Computed values

| Crystal | Symmetry | Case | Functional | Remark | Result | experimental value |
|---|---|---|---|---|---|---|
| ordered Ga0.2Al0.8N | #87 | under uniaxial strain of +1% in the [001] direction | AK13 | - | theoretical direct gap E_g,dir 4.700 eV | - |
| LiMg2NS | #123 | - | PET-OMat-S (machine-learned potential) | without LO-TO splitting | highest-frequency Γ mode without LO–TO splitting 672 cm⁻¹ | - |
| ordered Si0.5Ge0.125Sn0.375 | #25 | - | HISS | - | theoretical direct gap E_g,dir 0.764 eV | - |
| NaIrS2 | R-3m | - | PET-OMAD-S (machine-learned potential) | - | bulk modulus 76 GPa | - |
| GaN | - | shear strain of +4.5% between the [0001] and [1-100] directions | r²SCAN | without LO-TO splitting | highest-frequency Γ mode without LO–TO splitting 696 cm⁻¹ | unstrained GaN (P63mc): highest zone-centre phonon 692 cm⁻¹ (300 K, inelastic x-ray scattering) |
| TiMnRhGe | #216 | (001)-plane biaxial strain: -1.6% | HISS | - | mean atomic volume 12.7 Å³/atom | - |
| AgHg2GaS4 | #121 | (001)-plane biaxial strain: +2% | HSE | - | mean atomic volume 24.1 Å³/atom | - |
| CuHgAs | #186 | - | r²SCAN | without LO-TO splitting | highest-frequency Γ mode without LO–TO splitting 198 cm⁻¹ | - |
| L12 Ag3In | - | +1% strain along [111], no Poisson relaxation | HISS | - | theoretical bandgap 0.00 eV | - |
| FeSi | #221 | (001)-plane biaxial strain: +2% | GGA-PBEsol | without LO-TO splitting | highest-frequency Γ mode without LO–TO splitting 303 cm⁻¹ | unstrained FeSi (cubic B20, P213): highest zone-centre phonon 436 cm⁻¹ (Raman scattering) |
| CaZnIn5 | #123 | - | GGA-PBEsol | - | E_f -0.18 eV per atom | - |
| Mg4ZnSe2Te3 | #160 | - | r²SCAN | - | ρ 3.918 g/cm³; average distance from each atom to its closest neighbor 2.651 Å; a-axis length 4.372 Å; lattice constant c 54.01 Å; Mg-site bond length averaged over the 4 nearest neighbours 2.707 Å | - |